Within DFT-HSE06, a C_{P} center in enargite-type Cu₃PSe₄ (1 in 4) (remark: doubtful: a missing or small moment may come from starting with too little spin, or none) is found to have a calculated largest gap near EF of 1.037 eV and a calculated HOMO-LUMO energy gap ΔEHL of 0.000 eV. Experimentally, undoped Cu3PSe4 (Pmn21) has a band gap of 1.35 eV (optical band gap).
monoclinic Gd₂Si₂O₇ in C2/m was studied in DD-r2SCANH, where its calculated largest gap near EF equals 7.724 eV, its calculated HOMO-LUMO energy gap ΔEHL equals 7.724 eV and its maximum local spin moment equals 6.954 μB.
Within DFT-HSE06, Se substituting for P (site 2 of 4) in In6GaP7 in P1 (1 in 14) is found to have a calculated largest gap near EF of 1.188 eV and a calculated HOMO-LUMO energy gap ΔEHL of 0.000 eV.
Within HISS, Ir substituting for Ti in ilmenite-type ZnTiO3 in R-3 (12.5% Ir) (remark: doubtful) is found to have a calculated largest gap near EF of 2.631 eV. In experiments on undoped ZnTiO3 (R-3), the band gap is 3.1 eV.